First-principles data

DFT (r2SCAN) gives MgTi3N (Pm-3m) a magnetic moment per atom of 0.0 μB per atom.
the study of adsorption in HSE06+D4 (starting from r2SCAN+rVV10's structures) predicts that the (110) facet of Pb3SnTe4 (P4/mmm) (remark: at this coverage) has a ΔE_H* (HSE06+D4) of 1.00 eV.
DFT (r2SCAN) predicts that the (010) surface of GdMoO4F (P21/c) has a surface energy γ of 0.5 J/m².
an estimate of Ce³⁺'s light (PBEsol ΔSCF and a learned potential's force constants) predicts that SrYF5 (C2/c) has an estimated ΔE_Stokes(Ce³⁺) of 0.24 eV and an estimated bandwidth of each component of the Ce³⁺ emission doublet at room temperature of 197 meV.
r2SCAN, harmonic predicts that orthorhombic PrGaO3 has a lowest zone-center optical phonon frequency from r2SCAN (imaginary modes shown as negative) of 88 1/cm, a max. phonon frequency at q = 0 (r2SCAN, without NAC) of 701 1/cm, a softest cell-doubling zone-boundary phonon in r2SCAN (imaginary frequencies given as negative) of 69 1/cm, a r2SCAN imaginary soft-mode frequency (most negative value, 0 if none) of 0 1/cm, a highest r2SCAN phonon frequency of 701 1/cm and a r²SCAN mean phonon frequency of 325 1/cm.
r2SCAN+rVV10 gives La3N2Cl3 (Cmcm) a depth of the in-gap state of the self-trapped hole of 0.62 eV and a self-trapping energy EST of a hole of 0.235 eV.
r2SCAN+U gives Ni8CrRh15O32 (Cm) a formation energy from the elements of -1.1 eV per atom.
r2SCAN+U predicts that the (110) facet of inverse spinel NiAl2O4 (Imma) (remark: may be polar) has a surface energy γ of 1.9 J/m².
DFT (r2SCAN) gives the (110) surface of Zr4Pt2C (Fd-3m) a surface energy γ of 2.2 J/m².
a hydrogen-like model (on r2SCAN+rVV10's band mass) gives Li substituting for Be in CdBe4Te5 (I-4m2) (remark: a hydrogen-like estimate) an EA − EV of 0.09 eV and a depth of the defect's deepest level from the nearer band edge of 0.09 eV.
r2SCAN+rVV10 predicts that CaCo2As2 (I4/mmm) has a formation energy from the elements of -0.6 eV per atom.
r2SCAN+rVV10 predicts that a neutral vacancy on the Ag sublattice in AgSb4Se7 (P-3m1) (Ag-rich conditions) has an E_form of 0.5 eV.
DFT (r2SCAN) predicts that the (116) facet of Pd5Au2Ga (I4/mmm) has an electron work function of 5.0 eV.
r2SCAN+rVV10 predicts that the (010) facet of Li2NbOF5 (Cm) has a χ (semilocal DFT) of 3.28 eV and an ionization potential (semilocal DFT) of 8.05 eV.
RPA, on RPBE's structures gives the (0001) facet of Pt2Cu3 (R-3m) an OH adsorption energy E_ads calculated within the random-phase approximation (RPA) of -0.32 eV, a RPA adsorption energy of O of 0.29 eV and a RPA adsorption energy of O relative to that of OH of 0.61 eV.
r2SCAN+rVV10 predicts that SrGa2As2 (P2/m) has an elongation ratio of the Wulff shape of 1.12, an equilibrium morphology flatness of 1.078, a proportion of the equilibrium particle surface occupied by the dominant facet type of 67 %, a Wulff-averaged surface energy of 0.62 J/m², a ΔEf (5 nm particle) of -0.651 eV per atom and a Wulff crystal sphericity of 0.80.